First-principles data

Crystal; Space group; Functional; Average volume per atom [A^3/atom]; experimental value
L12 PtCu3; -; OFR2; 12.3; -
Ba3MgNb2O9; P-3m1; revPBE; 14.3; volume = 13.64 Å³/atom (diffraction)
disilicon dinitride oxide; Cmc21, #36; HSEsol; 11.8; volume = 11.70 Å³/atom (diffraction)
C14 HfMn2; P63/mmc, #194; DFT-PBEsol; 13.5; volume = 14.79 Å³/atom (diffraction)
La2S3; Pnma; vdW-DF-cx; 24.3; volume = 25.78 Å³/atom (diffraction)
Li2In2SiS6; Cc, #9; DFT-r2SCAN; 22.3; volume = 21.87 Å³/atom (296 K, diffraction)
monoclinic bismuth manganite; C2/c, #15; LAK; 12.9; -
K2Mn(SO4)2·2H2O; P-1; DFT-r2SCAN; 11.8; volume = 11.94 Å³/atom (diffraction)
zircon-type LuVO4; I41/amd; DFT-r2SCAN; 12.8; volume = 12.80 Å³/atom (298 K, diffraction)
Mn5Si3-type Zr5Si3; P63/mcm, #193; DFT-HSE06; 19.1; volume = 18.71 Å³/atom (diffraction)
CuAl2-type iron digermanide; -; DFT-HSE06; 14.8; -
vanadyl molybdate; P4/n, #85; r²SCAN+D4; 13.2; volume = 13.30 Å³/atom (diffraction)
antifluorite beryllium carbide; -; r²SCAN-L; 6.7; volume = 6.77 Å³/atom (diffraction)
perovskite calcium tin oxide; -; vdW-DF3-opt2; 12.5; volume = 12.42 Å³/atom (diffraction)
LaAuSb2; P4/nmm, #129; BLYP; 28.7; volume = 25.66 Å³/atom (diffraction)
downeyite (selenium(IV) oxide); -; DFT-PBE; 16.8; volume = 14.58 Å³/atom (139 K, diffraction)